Computed values

vdW-DF3-opt2 run on hexagonal NaGeSb (space group P63mc), +1% biaxial strain in the (0001) plane finished: atomic volume = 28.0 Å³ per atom
PET-OMAD-S (machine-learned potential) run on monoclinic Ag10InSn (space group C2/m) finished: Hill shear modulus = 28.65 GPa, Young's modulus E in the Hill approximation = 78.43 GPa, highest phonon frequency at q = 0 for the cell used in the calculation = 169.8 1/cm, energy relative to the composition-weighted average of Ag5Sn and Ag5In in their Cmmm forms = 1.310 meV/atom, ν (Hill average) = 0.369, longitudinal sound velocity vl (polycrystalline) = 3.642 km/s
WC run on orthorhombic Nb3B4 (space group Immm), -2.4% biaxial strain in the (100) plane finished: calculated electronic band gap = 0.00 eV; vs measured: unstrained Nb3B4 (Immm): band gap 0 eV (metallic, no gap)
r2SCAN run on rhombohedral MgB2GeO6 (space group R-3), +1.5% biaxial strain in the (11-20) plane (remark: without LO-TO splitting) finished: top zone-centre optical mode = 1245 1/cm
r2SCAN run on rhombohedral ordered Ba0.5Sr0.5Te (space group R3m) finished: calculated electronic band gap = 2.09 eV
PET-OMAD-S (machine-learned potential) run on tetragonal AgGa3 (space group P4/mmm) finished: frequency of the lowest Γ-point optical mode (negative values denote imaginary frequencies) = 34.93 1/cm
MS2 run on zinc-blende GaP (space group F-43m) finished: atomic volume = 20.7 Å³ per atom; vs measured: volume 20.24 Å³/atom (diffraction)
HSE06 run on orthorhombic ZnGa3Si4 (space group Imm2) finished: DOS within ~0.2 eV of EF = 0.290 states/eV per atom
r2SCAN run on rhombohedral ordered In0.875Al0.125Sb (space group R3m) (remark: without LO-TO splitting) finished: top zone-centre optical mode = 311 1/cm
AM05 run on tetragonal LiO (space group P42/mnm), +1.6% uniaxial strain along [100], other dimensions held finished: strain energy Es = 0.314 meV/atom, stress along the uniaxial loading direction (positive for tension) = 0.633 GPa
SevenNet-l3i5 (machine-learned potential) run on tetragonal La6Zn4AlSn (space group I4/mmm) finished: E_form = -0.41 eV atom⁻¹
r2SCAN run on rhombohedral MgZn3STe3 (space group R3m) finished: static relative permittivity = 9.7
HSE06 run on Ba6Se3TeS2 (space group C2/m), -1% biaxial strain in the (001) plane finished: calculated electronic band gap = 2.64 eV
r2SCAN+SOC run on orthorhombic TiW6Ga (space group Amm2) (remark: doubtful: the average over energy may be far from the value at the Fermi level itself, and can even change the other way) finished: DOS within ~0.2 eV of EF = 0.534 states/eV per atom
PBEsol run on Heusler ZrCu2In, at 4 GPa finished: DOS within ~0.2 eV of EF = 0.321 states/eV per atom, average band velocity magnitude at EF = 7.020 10⁵ m/s, Hill shear modulus = 61.57 GPa, Young's modulus E in the Hill approximation = 162.6 GPa, elastic tensor component C11 = 199.8 GPa, elastic tensor component C12 = 126.7 GPa
LDA run on rhombohedral MgSi2 (space group R-3m) finished: DOS within ~0.2 eV of EF = 0.265 states/eV per atom, average band velocity magnitude at EF = 8.145 10⁵ m/s
WC run on orthorhombic ordered Si0.5Ge0.5 (space group Pmm2) finished: calculated electronic band gap = 0.41 eV; vs measured: Si0.5Ge0.5 (alloy, amorphous): optical gap 1.45 eV (film, hydrogenated a-Si,Ge:H, about 50 at.% Ge, glow discharge, Tauc plot)
r2SCAN run on orthorhombic ordered Al0.8Ga0.2N (space group Immm) (remark: without LO-TO splitting) finished: top zone-centre optical mode = 801 1/cm
MACE-MPA-0 (machine-learned potential) run on cubic Laves phase MgZn2 finished: E_form = -0.12 eV atom⁻¹; vs measured: MgZn2 (ε): formation enthalpy -32.7 kJ/mol, or -0.113 eV/atom
r2SCAN+SOC run on tetragonal LaPtSiN (space group P4/nmm) finished: calculated electronic band gap = 0.00 eV
HSE06 run on rhombohedral Au2InPdSb2 (space group R3m) finished: DOS within ~0.2 eV of EF = 0.406 states/eV per atom
HSE06 run on monoclinic HgAuBi2As2 (space group Pm) finished: calculated electronic band gap = 0.00 eV
MS-PBEl run on Mg2TeSe (space group P4/mmm), 1 + 1 superlattice finished: E_form = -1.01 eV atom⁻¹
optPBE-vdW run on monoclinic La4GePTe2 (space group P2/m) finished: atomic volume = 32.1 Å³ per atom